Formula, Space group, Functional, Remark, net magnetic moment μ [μB per atom], measured
MgPt4Au, #65, DFT (r2SCAN), -, 0.0, -
LaRhIn2, #63, DFT (r2SCAN), -, 0.0, -
Sc3RhZn2, #65, DFT (r2SCAN), -, 0.0, -
ordered CdPbSb0.5P1.5, #5, r2SCAN+rVV10, -, 0.0, -
NaCuO, #139, DFT (r2SCAN), -, 0.0, -
Zr4TiSiSb2, #140, DFT (r2SCAN), -, 0.0, -
Pr2ErSi2, P4/mbm, DFT (r2SCAN), 4f moments left out; the magnetic order is undecided, 0.1, -
CaSe3, #113, DFT (r2SCAN), -, 0.0, -
BaAu3Ga2, Pnma, DFT (r2SCAN), -, 0.0, -
HfBi4, #124, r2SCAN+rVV10, -, 0.0, -
wurtzite-derived cadmium germanium nitride, -, DFT (r2SCAN), -, 0.0, -
Cu3In3O8, P21/c, DFT (r2SCAN), -, 0.0, -
FeCoGa4, #139, DFT (r2SCAN), -, 0.1, -
Mn8FeNi9Al18, #12, DFT (r2SCAN), -, 0.7, -
Hf3HgN, #63, DFT (r2SCAN), -, 0.0, -
NiTaO4, I41md, DFT (r2SCAN), -, 0.2, -
Ti3Co4Cu, P4/mmm, DFT (r2SCAN), the magnetic order is undecided, 0.2, -
Cu2ZnSiTeS3, #1, r2SCAN+rVV10, -, 0.0, -
CsTi4S8, #166, DFT (r2SCAN), the magnetic order is undecided, 0.0, -
zinc silicate-III, -, r2SCAN+rVV10, -, 0.0, -
Sn3SiO5, P21, DFT (r2SCAN), -, 0.0, -
chromium germanium telluride, #148, rev-vdW-DF2, -, 0.6, "net moment = 0.6 μB/atom (roughly, at 2 K, by SQUID magnetometry, on a single crystal)"
Ba24ZrSn7O40, #119, hybrid DFT (HSE06), -, 0.0, -
Y2NiIn2Sn4, Cmmm, DFT (r2SCAN), -, 0.0, -
ErMoO4Cl, #12, DFT (r2SCAN), 4f moments left out, 0.0, -
AcAlO3, Pm-3m, DFT (r2SCAN), -, 0.0, -
Cu2HgAlS4, #121, r2SCAN+rVV10, -, 0.0, -
SrLa3Ru, #65, DFT (r2SCAN), -, 0.0, -
Rb2Pd3S4, #70, DFT (r2SCAN), -, 0.0, -
Tl2MoF5, #15, r2SCAN+U, -, 0.0, -
UOs2Si2, #139, DFT (PBEsol), -, 0.0, -
La10S19, #86, r2SCAN+rVV10, -, 0.0, -